Calculated properties

compound & space group & case & theory & remark & result & experimental value \\
\hline
Sb4SeTe5 & Cm & sheet, 2 layers & RPBE+D3(BJ) & - & theoretical smallest direct gap 0.397 eV & - \\
Mg6As2BiSb & C2 & neutral Sb-on-As antisite (site 1 of 2), 30-atom cell & HSE06@PBE & - & theoretical widest gap near the Fermi level 1.181 eV; theoretical gap between filled and empty levels 1.181 eV & - \\
NbWMoC3 & Amm2 & (010) surface, 7.4 Å film & DFT-PBEsol & - & density of states within about 0.2 eV of the Fermi level 0.506 states/eV per atom & - \\
Ge₄Se₃S & - & ultrathin sheet & DFT-r2SCAN & doubtful: it includes the strain energy of another functional's geometry & formation energy -0.1 eV/atom & - \\
ZrSiO4 & I41/amd & (110) surface, 9.4 Å film & DFT-PBEsol & - & theoretical smallest direct gap 4.431 eV & - \\
Hf2N2O & C2/c & - & PBE0@PBE & - & theoretical band gap 4.0 eV & - \\
WMoS₂Se₂ & Pm & vanadium-on-Mo substitution (site 2 of 2), 1 in every 4 substituted & r²SCAN+D3(BJ) & doubtful: the moment doesn't fit the electron count, so bands are partly filled on this k-mesh & net spin moment of the cell 0.775 μB; largest spin moment on one atom 0.368 μB & - \\
Al6SbP2As3 & P31m & (10-10) surface, 18.1 Å film & DFT-PBEsol & - & surface energy 0.8 J/m2 & - \\
GdVO4 & I41/amd & - & CHGNet 0.3.0 (machine-learned potential) & - & volume 14 Å³/atom & volume 13.86 Å³/atom (293 K, diffraction) \\
SiC & R-3m & (11-20) surface, 7.7 Å film & DFT-PBE & - & work function 4.8 eV & SiC (phase not stated): work function 4.4 eV \\
zirconium silicon sulfide & P4/nmm & point defect v_S⁰, cell size N_atoms = 24 & DFT (LDA) & - & theoretical gap between filled and empty levels 0.000 eV & - \\
PdInSn & P3m1 & neutral Sn vacancy, 27-atom cell & DFT-PBE & - & mean outward shift of the defect site's first shell of neighbours -0.391 Å; largest shift of a host atom 0.849 Å & - \\
(0001)-oriented trigonal tellurium surface & - & 9.9 Å thick film & DFT (LDA) & - & work function 4.6 eV & Te (P3121): work function 4.7 eV (contact potential) \\
BiRuO3 & R3c & Sn substituting for Bi, 1 in 6 & DFT-PBE & - & lattice constant a 5.782 Å; lattice constant c 12.64 Å; mean distance from the doped site to its 6 nearest neighbours 2.325 Å; change in volume per atom -1.221 % & - \\
(001)-oriented Co₃Al₄ surface & C2/m & 13.5 Å thick film & WC & - & work function 4.2 eV & - \\
(112̄0)-oriented YLuAsBi surface & R3m & 4.2 Å thick film & DFT-PBE & - & surface energy 0.8 J/m2 & - \\
lanthanum diiodide & I4/mmm & ultrathin sheet, layer count 2 & PBEsol+D3(BJ) & - & work function 3.9 eV & - \\
(101)-oriented Na₂Au surface & I4/mcm & 8.7 Å thick film & DFT-PBEsol & - & work function 2.8 eV & - \\
Al₂PCl & Pmn2₁ & ultrathin sheet, 1 layer thick & PBE+D3(BJ) & - & mean distance to the nearest neighbour 2.252 Å; height between the outermost atoms 8.865 Å; lattice constant a 3.627 Å; lattice constant b 4.889 Å & - \\
(112̄0)-oriented CdHg₂Te₃ surface & P3m1 & 6.9 Å thick film & PET-OMAD-S (machine-learned potential) & - & surface energy 0.2 J/m2 & - \\
HfTiW₄ & F4̄3m & point defect Nb_W, 25% Nb-doped & revPBE & - & density of states within about 0.4 eV of the Fermi level 0.651 states/eV per atom & - \\
WSeTe & P-6m2 & Nb substituting for W (next to 6 Te), under -0.5% of biaxial strain in the (0001) plane, 1 in 8 & rev-vdW-DF2 & - & lattice constant a 3.398 Å; lattice constant c 13.72 Å; mean distance from the doped site to its 6 nearest neighbours 2.771 Å; change in volume per atom 0.556 % & - \\
(110)-oriented tetragonal silver indium selenide surface & - & 4.4 Å thick film & PET-OMat-S (machine-learned potential) & - & surface energy 0.2 J/m2 & - \\
Ge5SSe2Te2 & Cm & (010) surface, 6.0 Å film & DFT-PBEsol & doubtful: the cell's symmetry or starting geometry may have kept it from a lower structure & ionization potential 4.8 eV & - \\
CoNi₃Si₈ & Fmmm & point defect v_Si⁰, relative to the pure elements, supercell of 24 atoms & SevenNet-0 (machine-learned potential) & - & formation energy 0.6 eV & - \\
Zr₂S₃Se & P3m1 & point defect As_S (site 2 of 3), 1 in every 12 substituted & PBE+D3(BJ) & doubtful & density of states within about 0.4 eV of the Fermi level 0.331 states/eV per atom & - \\
BaAgAs & P63/mmc & Cd substituting for Ag, 1 in 8 & DFT-PBE & - & lattice constant a 4.663 Å; lattice constant c 9.171 Å; mean distance from the doped site to its 3 nearest neighbours 2.721 Å; change in volume per atom 0.992 % & - \\
Ta₄NbC₅ & R3̄m & point defect Hf_Ta (site 2 of 2), 25% Hf-doped & DFT (LDA) & - & density of states within about 0.4 eV of the Fermi level 0.286 states/eV per atom & - \\
ScTaMo₄ & F4̄3m & point defect Mo_Ta⁰, cell size N_atoms = 24 & DFT-PBE & - & mean outward shift of the defect site's first shell of neighbours -0.005 Å; largest shift of a host atom 0.006 Å & - \\
tetradymite-type Sb2SeTe2 & R-3m & - & PBE+D3(BJ) & - & lattice constant a 4.186 Å; lattice constant c 29.33 Å; density 6.464 g/cm³; mean distance to the nearest neighbour 2.986 Å; mean spacing of the layers 9.778 Å & a = 4.178, c = 29.896 Å (rhombohedral tetradymite, 300 K, hexagonal setting, powder XRD) \\
Hf₂ZrS₃Se₃ & P3m1 & - & HSEsol & - & theoretical widest gap near the Fermi level 0.706 eV; theoretical gap between filled and empty levels 0.706 eV & - \\
tantalum nitride & - & (112̄0) surface slab, ≈7 Å thick, Ta → W substitution at the outermost Ta sites & DFT-HSE06 & doubtful: this k-mesh is coarse for a metal & work function 4.9 eV & - \\